Computed values

half-Heusler YNiBi in F$\bar{4}$3m, pressure: 4 GPa
functional: LDA
remark: doubtful: the gap is so narrow that the bands may be inverted
directional harmonic mean hole mass ⟨1/m$_{h}$*⟩⁻¹: 0.224 m_e
experiment: YNiBi (F-43m) at ambient pressure: hole mass = 0.4 m_e (powder, 300 K, density-of-states mass from Seebeck and Hall data)

In2PSb in R3m
functional: WC
remark: doubtful: it includes the strain energy of another functional's geometry
formation energy per atom: -0.08 eV per atom

intermetallic MoRu$_{3}$Al$_{2}$ in P4/mmm
functional: GGA-PBEsol
average volume per atom: 13.6 Å³/atom

CaZnO2 in P-4m2
functional: LDA
minimum optical phonon frequency ω$_{min}$ at the Γ point (imaginary modes negative): 180.5 cm^-1

silver vanadium telluride Ag$_{3}$VTe$_{4}$ in P$\bar{4}$3m, (110) biaxial strain, ε = +2%
functional: AM05
minimum optical phonon frequency ω$_{min}$ at the Γ point (imaginary modes negative): 38.12 cm^-1

intermetallic Pt$_{8}$Sn in I4/mmm
functional: GGA-PBEsol
average volume per atom: 15.4 Å³/atom

LaLuSi$_{2}$O$_{7}$ in C2
functional: MACE-MPA-0 (machine-learned potential)
bulk modulus K: 130 GPa

D019 WCo$_{3}$ in P6$_{3}$/mmc, (0001) biaxial strain, ε = -3%
functional: r²SCAN
net spin moment: 0.45 μ_B/atom

zinc blende AlP in F$\bar{4}$3m
functional: GFN1-xTB (tight binding)
average volume per atom: 21.5 Å³/atom

SrYAuSeTe2 in Cmcm
functional: r²SCAN
calculated energy band gap: 1.10 eV

intermetallic Sc$_{2}$LaNi in P4mm
functional: r²SCAN
average volume per atom: 23.5 Å³/atom

Cd3HgSe2STe in Cm
functional: r²SCAN
formation energy per atom: -0.59 eV per atom

WMo$_{2}$S$_{4}$Te$_{2}$ in Cm, -1% strain applied along the [010] axis
functional: r2SCAN+D3(BJ)
remark: without LO-TO splitting
maximum zone-center phonon frequency (no LO-TO splitting): 432 cm^-1

indium aluminum phosphide In$_{3}$AlP$_{4}$ in R3m
functional: GGA-PBEsol
average volume per atom: 24.1 Å³/atom

CaPdAuGa in R3m
functional: PET-OMAD-S (machine-learned potential)
minimum optical phonon frequency ω$_{min}$ at the Γ point (imaginary modes negative): 69.81 cm^-1

VSiSb in P4/nmm, with the lattice vectors of NbSiSb
functional: GGA-PBEsol
ρλ figure of merit for c-axis transport: 56.78 10⁻¹⁶ Ω m²

tantalum phosphide Ta$_{2}$P$_{3}$ in P$\bar{6}$m2
functional: rev-vdW-DF2
average volume per atom: 16.8 Å³/atom

gold iridium sulfide AuIrS$_{2}$ in R$\bar{3}$m, under uniaxial strain of +2% in the [0001] direction, other dimensions fixed
functional: r2SCAN-L
elastic strain energy: 6.395 meV/atom
σ (uniaxial, tension positive): 5.540 GPa

Ni4GaAlSn2 in Pmmm
functional: HSE
density of states N(E) averaged over approximately E$_{F}$ ± 0.2 eV: 0.194 states/eV per atom

intermetallic RuPdZn$_{2}$ in P4/mmm
functional: PET-OMAD-S (machine-learned potential)
average volume per atom: 13.4 Å³/atom

tungsten iridium oxide WIr$_{3}$O$_{8}$ in R$\bar{3}$
functional: SOGGA
formation energy per atom: -1.09 eV per atom

Bi$_{4}$Te$_{3}$S$_{3}$ in Pmn2$_{1}$
functional: r2SCAN+D4
directional harmonic mean hole mass ⟨1/m$_{h}$*⟩⁻¹: 0.649 m_e

Zn$_{4}$S$_{3}$Te in I$\bar{4}$2m
functional: WC+SOC
directional harmonic mean hole mass ⟨1/m$_{h}$*⟩⁻¹: 0.325 m_e

Zn$_{2}$GeTe$_{4}$ in I$\bar{4}$2m, -0.75% strain applied along the [100] axis
functional: GGA-PBEsol
minimum optical phonon frequency ω$_{min}$ at the Γ point (imaginary modes negative): 53.10 cm^-1

chalcopyrite GaAlN$_{2}$, (100) biaxial strain, ε = +2.4%
functional: r²SCAN
calculated energy band gap: 3.17 eV

BaLaAgS3 in Cmcm
functional: AM05
remark: doubtful: it includes the strain energy of another functional's geometry
formation energy per atom: -1.64 eV per atom

AuAlS2 in C2/c, +1.5% biaxial strain in the (001) plane
functional: GGA-PBEsol
elastic strain energy: 3.228 meV/atom
mean in-plane stress σ$_{∥}$ (positive = tensile): 1.868 GPa

rubidium silver gold chloride Rb$_{3}$Ag$_{2}$AuCl$_{6}$ in C2/m, with the lattice vectors of K$_{3}$Ag$_{2}$AuCl$_{6}$
functional: GGA-PBEsol
mean NN distance: 2.476 Å
⟨d$_{NN}$⟩ (Rb site, 6-fold coordination): 3.128 Å

Sn$_{3}$SeS$_{5}$ in P3m1, (0001) biaxial strain, ε = +0.75%
functional: HSE06+D3(BJ)
average volume per atom: 22.4 Å³/atom

intermetallic IrPdIn in C2/m
functional: r²SCAN
calculated energy band gap: 0.00 eV

intermetallic V$_{5}$Pb in Cmmm
functional: HSE
remark: without LO-TO splitting
maximum zone-center phonon frequency (no LO-TO splitting): 326 cm^-1

rock-salt InAs in Fm-3m, -2% biaxial strain in the (001) plane
functional: r²SCAN
density: 7.096 g/cm³
mean NN distance: 2.785 Å
min. As–1NN distance: 2.785 Å
longest center-to-vertex distance in the As coordination polyhedron: 2.863 Å
out-of-plane strain ε$_{⊥}$ for the (001) orientation: 0.749 %
experiment: unstrained InAs (F-43m): density = 5.66 g/cm³ (300 K)